AuIrTe2 (gold iridium telluride) [R-3m, No. 166] was studied in PET-OMat-S (machine-learned potential), where its atomic volume equals 27.9 A^3/atom.

Within r2SCAN+SOC, CdZnS2 [Pmn21] is found to have an atomic volume of 22.3 A^3/atom.

Within PET-OMat-S (machine-learned potential), SrRuO3 [I4/mcm] (-0.5% biaxial strain in the (110) plane) is found to have an atomic volume of 12.3 A^3/atom. As measured, unstrained SrRuO3 (Pnma) has a volume of 12.08 Å³/atom (diffraction).

SrNi2Si2 [I4/mmm] was studied in MS0, where its atomic volume equals 16.5 A^3/atom.